Simulation summary

## rock-salt vanadium(II) oxide (space group Fm-3m, no. 225)
DFT-LDA results
remark: doubtful: the cell is unstable against strain in DFT
elastic constant C11: 578.9 GPa
elastic constant C12: 164.5 GPa
elastic constant C44: -72.85 GPa

## monoclinic W<sub>4</sub>Mo<sub>3</sub> (space group C2/m, no. 12), uniaxially strained by +1.5% along [001], zero transverse strain
DFT (PBEsol) results
mean distance to the nearest neighbour: 2.728 Å
shortest distance from W to its first shell of neighbours: 2.728 Å
longest distance from W to its first shell of neighbours: 2.757 Å

## PbCaZr2O6 (space group P4/mmm)
DFT-LDA results
remark: doubtful
mean electron mass: 0.69 electron masses

## trigonal ordered Cd<sub>0.25</sub>Zn<sub>0.75</sub>S<sub>0.5</sub>Se<sub>0.5</sub> (space group P3m1, no. 156), pressurized to 6 GPa
DFT (PBE) results
remark: doubtful
mean electronic relative permittivity: 6.709

## monoclinic Ni<sub>3</sub>Sn<sub>3</sub>Si (space group Cm, no. 8)
PET-OMat-S (machine-learned potential) results
remark: without LO-TO splitting
top optical phonon: 276 cm⁻¹

## rhombohedral LiScS<sub>2</sub> (space group R3m, no. 160)
optB88-vdW results
mean electron mass: 1.82 electron masses

## O3-type sodium thiochromite, (0001)-plane biaxial strain: -3%
DFT (PBE) results
lowest optical phonon at the zone centre (negative if imaginary): 159.4 cm⁻¹

## CuGaBr<sub>4</sub>, 2D slab
DFT (PBEsol) results
electron affinity: 4.80 eV

## trigonal Nb<sub>2</sub>CoCuSn<sub>2</sub> (space group P3m1, no. 156), ε_[1-100] = +1.5%, uniaxial
DFT (PBEsol) results
mean transverse strain: -0.706 %

## Sc2O3 (space group P-3m1), +2.4% uniaxial strain along [11-20]
DFT (PBEsol) results
lattice constant a: 3.336 Å
lattice constant c: 5.544 Å
density: 4.201 g/cm³
mean distance to the nearest neighbour: 2.078 Å
shortest distance from Sc to its first shell of neighbours: 2.029 Å
longest distance from Sc to its first shell of neighbours: 2.445 Å
expt.: unstrained Sc2O3 (D5_3, Ia-3): density = 3.89 g/cm³

## tetragonal BaMnSb<sub>2</sub> (space group I4/mmm, no. 139), ε_[110] = +1.5%, uniaxial
DFT (r2SCAN) results
largest spin moment on one atom: 4.162 μB
energy relative to the unstrained cell: 1.231 meV/atom
uniaxial stress, positive in tension: 0.950 GPa
expt.: BaMnSb2 (I4/mmm): ordered moment = 3.95 μB (for Mn, at 4 K, by neutron diffraction, on a single crystal)

## corundum-type gallium sesquioxide
MS2 results
volume: 9.6 Å³ per atom
expt.: Ga2O3 (C2/m): volume = 10.44 Å³/atom (273 K, diffraction)